Calculated properties

Sr2Mg2Zn15 in R-3m by r2SCAN with the coupling to phonons → Sommerfeld constant from r2SCAN with any spin-orbit coupling correction included 23.25 mJ/(mol K²)
CsNa$_{2}$BN$_{2}$ in I4/mmm by r2SCAN → magnetization M 0.0 μ_B/atom
SrLaMgSbO$_{6}$ in Pc by HSE06 (remark: with a line 94% as strong at 330 cm⁻¹) → ν (strongest IR line, HSE06) 373 cm^-1
LaAgOTe in P4/nmm by r2SCAN → magnetization M 0.0 μ_B/atom
Cu$_{2}$HgSiTe$_{3}$Se in Cm by r2SCAN+rVV10 → E$_{f}$ -0.2 eV atom⁻¹
TaMo$_{2}$Be$_{2}$ intermetallic in P4/mbm, (310)-oriented surface by r2SCAN → WF 4.2 eV
sodium antimonide NaSb in P2$_{1}$/c by r2SCAN → atomic volume 30 Å³/atom; vs expt.: volume = 29.80 Å³/atom (diffraction)
niobium palladium sulfide Nb$_{2}$PdS$_{6}$ in C2/m by r2SCAN+rVV10 → atomic volume 19 Å³/atom
Ca$_{2}$Rh$_{2}$Al intermetallic in C2/c by r2SCAN → shear elastic modulus 33 GPa, Young's modulus 86 GPa
LaCoTeO$_{6}$ in P-31c by r2SCAN+U → shear elastic modulus 63 GPa, Young's modulus 167 GPa
barium nickel phosphide BaNi$_{2}$P$_{2}$ in I4/mmm by r2SCAN → density ρ 5.73 g/cc, energy relative to competing phases -5 meV/atom, cohesive energy 4.51 eV atom⁻¹, density of states at the Fermi energy 0.66 per eV per atom
iron germanide Fe$_{2}$Ge in P-62m by phonons alone in PBEsol, with the spins held in order, at 300 K → electronic mean free path ℓ (300 K, phonon scattering only) 12.3 nm, phonon-limited electrical resistivity at 300 K 24.55 μΩ cm